First-principles data

Q: What does PBEsol+SOC give for MgMnPt2 in No. 47 (at p = 1.5 GPa)?
A: The net magnetic moment is 0.00 μB per atom.

Q: What does r²SCAN give for Cd3SSeTe in No. 44 (using the Hg3SSeTe cell parameters)?
A: The mean distance to the nearest neighbour is 2.663 Å and the mean distance from the Cd site to its 4 nearest neighbours is 2.701 Å.

Q: What does r²SCAN give for ClHK2S in No. 11 (remark: doubtful)?
A: The hole mass (harmonic mean over directions) is 2.063 m_e.

Q: What does GGA-PBEsol give for I4InK2Tl in No. 10?
A: The elastic Debye temperature is 113.4 K.

Task: estimate the rVV10 result for Al4In2S3Se3 in No. 8.
Answer: mean electron effective mass 0.31 electron masses

Task: estimate the r²SCAN result for AgInSr in No. 44 ((001) plane strained biaxially by -2.25%, remaining dimensions unchanged).
Answer: density of states within about 0.2 eV of the Fermi level 0.538 states/eV per atom, energy relative to the unstrained cell 9.282 meV/atom and mean in-plane stress, positive in tension -2.515 GPa

Task: estimate the rVV10 result for HfS3Te3Zr2 in No. 8.
Answer: density of states within about 0.2 eV of the Fermi level 0.188 states/eV per atom

Task: estimate the GGA-PBEsol result for pyrite-type O2Si.
Answer: volume 7.4 Å³ per atom
Measurements on O2Si (P3121) find a volume of 12.56 Å³/atom (diffraction).

Q: What does SevenNet-0 (machine-learned potential) give for AlIn3N3P in No. 156 (remark: without LO-TO splitting)?
A: The highest zone-center phonon frequency is 506 cm⁻¹.

Task: estimate the SCAN result for HV in No. 66.
Answer: calculated band gap 0.00 eV

Q: What does MN12-SX give for Al3Ir5 in No. 65 (using the Pt5Al3 cell parameters)?
A: The calculated band gap is 0.00 eV.

Task: estimate the PET-MAD-S 1.6 (machine-learned potential) result for 3C-CSi in No. 216 (under biaxial strain of +1.5% in the (110) plane).
Answer: energy relative to the unstrained cell 7.671 meV/atom and mean in-plane stress, positive in tension 7.602 GPa

Q: What does BLYP give for La2Pb3Pt in No. 44 (remark: doubtful: it includes the strain energy of another functional's geometry)?
A: The formation energy is -0.48 eV per atom.

Task: estimate the GGA-PBEsol result for B2 RuV in No. 221 ((111) plane strained biaxially by -3%, remaining dimensions unchanged).
Answer: density of states within about 0.2 eV of the Fermi level 1.426 states/eV per atom, mean Fermi velocity 3.365 10⁵ m/s, energy relative to the unstrained cell 49.71 meV/atom and mean in-plane stress, positive in tension -22.04 GPa

Q: What does r²SCAN give for cubic BP (under uniaxial strain of -1% in the [110] direction)?
A: The calculated band gap is 1.30 eV.
As measured, unstrained BP (adamantine, F-43m) has a band gap of 2.0 eV (300 K).

Task: estimate the AM05 result for La2In3Sn in Cm (remark: doubtful: it includes the strain energy of another functional's geometry).
Answer: formation energy -0.59 eV per atom